First-principles data

Task: estimate the revPBE result for cubic Ti2IrNi (#225).
Answer: electronic DOS in a window of about ±0.2 eV centered on the Fermi energy 0.973 states/eV per atom and average electron speed at the Fermi level 3.136 10⁵ m/s

Task: estimate the GGA-PBEsol result for monoclinic yttrium orthoniobate (#13) (+1% biaxial strain in the (010) plane).
Answer: atomic volume 12.1 Å³/atom
In the lab, unstrained YNbO4 (C2/c) shows a volume of 12.22 Å³/atom (diffraction).